First-principles data

- C6Ta5W (Cmmm), uniaxially strained by -1% along [001]: PBE atomic volume 11.0 A^3/atom
- MnP-type CrP (Pnma), ε_biax = +0.75% in the (001) plane: r2SCAN atomic volume 12.1 A^3/atom [experiment: unstrained CrP (Pnma): volume = 12.47 Å³/atom (diffraction)]
- Ba2Bi2Zn (Ibam): PBE atomic volume 38.6 A^3/atom [experiment: volume = 36.96 Å³/atom (200 K, diffraction)]
- AlC2SiTi4 (Pm), at 20 GPa: PBE atomic volume 12.1 A^3/atom
- Br2Cl2Ta (Cm), at 3 GPa: PET-MAD-S 1.6+D3(BJ) (machine-learned potential) atomic volume 23.9 A^3/atom
- beta-FeP4, ε_biax = -3% in the (001) plane: PET-OMat-S (machine-learned potential) atomic volume 13.8 A^3/atom [experiment: unstrained FeP4 (C2/c): volume = 14.55 Å³/atom (diffraction)]
- Pb2Si4CGe5 (P3m1): PBE atomic volume 22.5 A^3/atom
- MoSSe (P-3m1), ε_biax = +3.6% in the (0001) plane: GFN1-xTB (tight binding) (remark: doubtful: it relaxed to a cell whose proportions differ from the given one's by over 8%) atomic volume 20.3 A^3/atom
- WMo2ReS8 (P3m1), -1% biaxial strain in the (0001) plane: PBE+D3(BJ) atomic volume 16.9 A^3/atom
- HfNb2O10Zr2 (R-3m), ε_biax = +2% in the (0001) plane: PBE atomic volume 11.0 A^3/atom
- cubic SrTiO3 (Pm-3m): CHGNet 0.3.0 (machine-learned potential) atomic volume 12.3 A^3/atom [experiment: volume = 11.91 Å³/atom (diffraction)]
- ordered InGa0.5Al0.5S3 (P-6m2): SevenNet-l3i5 (machine-learned potential) atomic volume 21.5 A^3/atom
- CGeSi4 (P3m1), ε_biax = -1% in the (0001) plane: PBEsol atomic volume 16.8 A^3/atom
- InN4Y3 (R-3m): PET-OMat-S+D3(BJ) (machine-learned potential) atomic volume 13.9 A^3/atom
- ordered ZnS0.5Se0.5 (P3m1): PBEsol+D3 atomic volume 20.8 A^3/atom
- FeNiV6 (Pm-3): PBE atomic volume 12.6 A^3/atom